Calculations on a substitutional Mo impurity at the Ta site (Mo_Ta) in TaVO5 [P4/n] (1 in every 4 substituted) with HSE06 yield a theoretical widest band gap in the vicinity of the Fermi level of 1.674 eV, a theoretical E_LUMO − E_HOMO of 1.103 eV, a M_tot per cell of 0.998 μB and a maximum site-projected spin moment of 0.677 μB.
Calculations on Na2BaSiSe4 [I-42m] with r²SCAN yield a directionally averaged hole effective mass (harmonic mean) of 1.023 m0.
With r2SCAN+D3(BJ)-ATM+SOC, we obtain for the (001) surface of Ca4IrCu [C2/c] (8.0 Å film) an average DOS within approximately ±0.2 eV of the Fermi level of 0.726 states/eV per atom.
With HSE06, we obtain for a substitutional In impurity at the Zn site (In_Zn) in chalcopyrite ZnGeP2 [I-42d] (1 in every 10 substituted) a theoretical widest band gap in the vicinity of the Fermi level of 1.896 eV and a theoretical E_LUMO − E_HOMO of 0.000 eV. In experiments on undoped ZnGeP2 (I-42d), the band gap is 2.0 eV (single crystal, absorption edge and electroreflectance).
Calculations on a substitutional Ca impurity at the Ba site (Ca_Ba) (5-fold site) in Ba2YO3F [P4/nmm] (1 in every 8 substituted) with PET-OMat-S (machine-learned potential) yield a substitution energy of 0.12 eV.
Calculations on a Ca2RhGeSn(010) slab [C2/m] (film 4.4 angstroms in thickness) with r2SCAN+D3(BJ) yield an electron work function of 3.28 eV.
Calculations on a neutral As-on-In antisite (site 3 of 5) in In7AlAs8 [Pmm2] (32-atom cell, from the pure elements) with HSE06 (remark: doubtful: it includes the strain energy of another functional's geometry) yield a defect formation energy of 2.10 eV.
Calculations on Ta substituting for Ca in CaGe2O5 [P-1] (1 in 4) with r²SCAN (remark: doubtful: the result may have an error that comes from the set-up or the analysis) yield a doped-site bond distance d_avg, averaged over the 8 nearest neighbours of 2.316 angstrom.
With HSE06, we obtain for a FePt3Cu2(010) slab [Cmmm] (film 17.5 angstroms in thickness) an electron work function of 4.94 eV.
With r²SCAN, we obtain for a Ti2NbIn(110) slab [P4/mmm] (film 9.4 angstroms in thickness) a γ_surf of 1.85 J/m2.
Calculations on Ir3RhP8 [P1] with PBEsol yield a directionally averaged hole effective mass (harmonic mean) of 0.332 m0, an optical transition energy (median) of 3.907 eV and a mixing enthalpy with respect to P21/c RhP2 and P21/c IrP2 of -0.491 meV atom⁻¹.
With r²SCAN, we obtain for a substitutional Sn impurity at the Al site (Sn_Al) in CuAlSTe [I212121] (1 in every 8 substituted) a unit cell dimension a of 5.742 angstrom, a lattice parameter b of 5.719 angstrom, a unit cell dimension c of 11.28 angstrom, a doped-site bond distance d_avg, averaged over the 4 nearest neighbours of 2.732 angstrom and a lattice volume change on a per-atom basis of 2.331 %.
With PBEsol, we obtain for the (101) surface of YAuBi2 [P4/nmm] (8.3 Å film) a mean nearest-neighbour distance of 2.977 angstrom, a film thickness (nucleus to nucleus) of 7.541 angstrom and a shortest nearest-neighbor distance of 2.827 angstrom.
Calculations on Sr6Pt2Au [P-31m] with PET-MAD-S 1.6 (machine-learned potential) (remark: without LO-TO splitting) yield a top zone-centre optical mode of 141 cm-1.
Calculations on a substitutional N impurity at the O site (N_O) (4-fold site) in KLaTi2O6 [C2/m] (1 in every 18 substituted) with SevenNet-0+D3(BJ) (machine-learned potential) yield a substitution energy of 4.71 eV.
Calculations on a substitutional Hf impurity at the Ti site (Hf_Ti) (site 1 of 7) in Ti13Nb3 [Amm2] (1 in every 26 substituted) with r2SCAN+SOC (remark: doubtful: it includes the strain energy of another functional's geometry) yield a substitution energy of 0.16 eV.